DFT results

Task: estimate the DFT-LDA result for monoclinic AuRhS2 (P2/c) (remark: doubtful: it includes the strain energy of another functional's geometry).
Answer: E_form -0.4 eV/atom

Task: estimate the PET-OMAD-S (machine-learned potential) result for tetragonal Pb2Mg2SSe3 (P4mm).
Answer: E_form -0.9 eV/atom

Task: estimate the r²SCAN+rVV10 result for tetragonal YRh2Al2 (I4/mmm) (remark: doubtful: it includes the strain energy of another functional's geometry).
Answer: E_form -0.9 eV/atom

Q: What does r²SCAN+rVV10 give for monoclinic C13H10N4O5 (C2) (remark: doubtful: it includes the strain energy of another functional's geometry)?
A: The E_form is -0.2 eV/atom.

Q: What does AM05 give for orthorhombic BaBiLiSSe2 (Cmcm) (remark: doubtful: it includes the strain energy of another functional's geometry)?
A: The E_form is -1.3 eV/atom.

Task: estimate the DFT-LDA result for orthorhombic CdHg3STe3 (Pmm2) (remark: doubtful: it includes the strain energy of another functional's geometry).
Answer: E_form -0.2 eV/atom

Q: What does r2SCAN meta-GGA give for Mg3HfCo8 (P3m1) (remark: doubtful: it includes the strain energy of another functional's geometry)?
A: The E_form is -0.1 eV/atom.

Q: What does PET-MAD-S 1.6 (machine-learned potential) give for Pd4Ag2ZnGa (P4/mmm)?
A: The E_form is -0.4 eV/atom.

Task: estimate the DFT (PBEsol) result for tetragonal CmSe2 (P4/nmm).
Answer: E_form -1.6 eV/atom

Task: estimate the r2SCAN meta-GGA result for cubic RhGe (F-43m) (remark: doubtful).
Answer: E_form 0.0 eV/atom
As measured, RhGe (Pnma) has a formation enthalpy of -113.8 kJ/mol, or -0.5897 eV/atom (direct synthesis calorimetry).

Task: estimate the r2SCAN meta-GGA result for tetragonal CuInSb (I4mm).
Answer: E_form 0.2 eV/atom

Q: What does DFT (PBEsol) give for Sc2TiO5 (Cmcm)?
A: The E_form is -3.5 eV/atom.

Q: What does r2SCAN meta-GGA give for rhombohedral SnSi6C2Ge5 (R3m)?
A: The E_form is 0.3 eV/atom.

Task: estimate the HSE06 hybrid DFT result for triclinic AlPS2Se2 (P1).
Answer: E_form -0.6 eV/atom

Task: estimate the r2SCAN meta-GGA result for monoclinic CuAgHgSiSe2Te2 (C2).
Answer: E_form -0.2 eV/atom

Q: What does PET-MAD-S 1.6 (machine-learned potential) give for monoclinic Ba2Li2HfS5 (C2/m)?
A: The E_form is -2.1 eV/atom.